Within rev-vdW-DF2, SrBi2O4 [C2/m] (at 3 GPa) (remark: doubtful) is found to have a directional harmonic mean hole mass ⟨1/m<sub>h</sub>*⟩⁻¹ of 1.571 mₑ. Within hybrid DFT (HSE06), WRu3IrSi5 [P4mm] is found to have a formation enthalpy of -0.5 eV/atom. Within DFT-PBEsol, ordered Cs<sub>0.5</sub>Rb<sub>0.5</sub>F<sub>2</sub> [Cmmm] is found to have a DOS near E<sub>F</sub> (about ±0.4 eV) of 0.636 states/eV per atom. ordered Al<sub>0.625</sub>Ga<sub>0.375</sub>N [C222] (+1.5% [100] uniaxial strain) was studied in mBJ, where its average electron effective mass equals 0.38 mₑ. Within RPA@r²SCAN, PdCu2Si [I-4m2] is found to have a formation enthalpy of -0.2 eV/atom. Within rev-vdW-DF2, B1 F1 H5 N1 [Cmc2<sub>1</sub>] (remark: doubtful: two programs disagree under rev-vdW-DF2) is found to have an average volume per atom of 8 Å³ per atom. As measured, unstrained Ga2 La3 Ni4 (C2/m) has a volume of 19.89 Å³/atom (diffraction). Within DFT (r2SCAN), Ga2 La3 Ni4 [C2/m] (-0.8% (100) biaxial strain) is found to have an average volume per atom of 19 Å³ per atom. Li7 O6 Ta1 [R3] ([11-20]–[1-100] shear strain: +1.5%) was studied in DFT (r2SCAN) (remark: doubtful), where its average electron effective mass equals 2.68 mₑ. Within MACE-MPA-0 (machine-learned potential), HfCo7 [P-6m2] is found to have a K<sub>0</sub> of 184 GPa. Ga1 Ge2 Ru3 [P6/mmm] (P6/mmm chemical order, 60% hetero-pairs) was studied in SCAN+rVV10, where its DOS near E<sub>F</sub> (about ±0.4 eV) equals 0.960 states/eV per atom. Hf3 Se4 Te2 [C2/m] was studied in vdW-DF-cx, where its computed E<sub>gap</sub> equals 0.0 eV. Within HISS, Al3 Co2 Fe1 [I4/mmm] (I4/mmm chemical order, 56% hetero-pairs) is found to have a DOS near E<sub>F</sub> (about ±0.4 eV) of 0.193 states/eV per atom.